Simulation summary

With r2SCAN-L, we obtain for SrYAgIn [I-4m2] a theoretical band gap of 0.00 eV.
With PBEsol, we obtain for a CoPt5(110) slab [P4/mmm] (slab thickness = 7.7 Å) a theoretical band gap of 0.00 eV.
With r2SCAN+rVV10, we obtain for Pd2NiTe6 [P-31m] a theoretical band gap of 0.00 eV.
Calculations on Sr2PtZn [Amm2] with HSE06 yield a theoretical band gap of 0.00 eV.
With PBEsol, we obtain for a HgZn2S3(110) slab [P21] (slab thickness = 7.6 Å) a theoretical band gap of 1.83 eV.
With r2SCANh, we obtain for Cs2KRbTe4Se2 [Cm] a theoretical band gap of 1.28 eV.
With r2SCAN, we obtain for ScTi5Co6 [Immm] a theoretical band gap of 0.00 eV.
Calculations on a (100)-oriented slab of CaInN (about 11 Å thick, orientation given in the ordered crystal's axes, with silver in place of the outermost indium) with HISS yield a theoretical band gap of 0.00 eV.
Calculations on La3SO3 [R-3] with B3LYP yield a theoretical band gap of 1.33 eV.
With HSE03, we obtain for an Ag3Cu(110) slab [P4/mmm] (slab thickness = 4.0 Å) a theoretical band gap of 0.00 eV.
Calculations on Cs2GeCl4Br2 [I4/mmm] with r2SCAN yield a theoretical band gap of 1.96 eV.
Calculations on a ZrNi2Sn(10-10) slab [P63/mmc] (slab thickness = 7.3 Å) with r2SCAN+rVV10 yield a theoretical band gap of 0.00 eV. In the lab, bulk ZrNi2Sn (Heusler, Fm-3m) shows a band gap of 0 eV (a metal, no gap).
Calculations on Pt2AgAuGa4 [Pm] with optB86b-vdW yield a theoretical band gap of 0.00 eV.
With HSE06, we obtain for a Sr2FeTaO6(010) slab [P21/c] (slab thickness = 11.2 Å) (remark: not the ground state) a theoretical band gap of 2.90 eV. Measurements on Sr2FeTaO6 (alloy, Pnma) find a band gap of 2.08 eV (nanostructure, diffuse reflectance).
With r2SCAN, we obtain for the (11-20) surface of KRhSe2 [P-3m1] (9.6 Å film) a theoretical band gap of 0.36 eV.
With r2SCAN, we obtain for a (001) film of Pb2O3 (about 9 Å thick, with Si for the outermost Pb) a theoretical band gap of 0.42 eV.
Calculations on a FeCoPdNi(110) slab [P4mm] (slab thickness = 3.6 Å) with PBEsol+DMFT yield a theoretical band gap of 0.00 eV.
With HSE06, we obtain for NbPdZn2 [P4/mmm] a theoretical band gap of 0.00 eV.
With HSE06, we obtain for BaIrRhCu [R3m] a theoretical band gap of 0.00 eV.
With HSE06, we obtain for a Ni4Zn3Ge(100) slab [I4/mmm] (slab thickness = 9.6 Å) a theoretical band gap of 0.00 eV.
Calculations on Au4Ag4GaSn [C2] with v2-sregTM yield a theoretical band gap of 0.00 eV.
With r2SCAN+D3(BJ)-ATM, we obtain for a VW(100) slab [Cmmm] (slab thickness = 10.7 Å) a theoretical band gap of 0.00 eV.
Calculations on a TiMo3Ga2C2(11-20) slab [P3m1] (slab thickness = 7.6 Å) with PBEsol yield a theoretical band gap of 0.00 eV.
With HSE06, we obtain for an AuSnSb2(100) slab [Cmmm] (slab thickness = 5.9 Å) a theoretical band gap of 0.00 eV.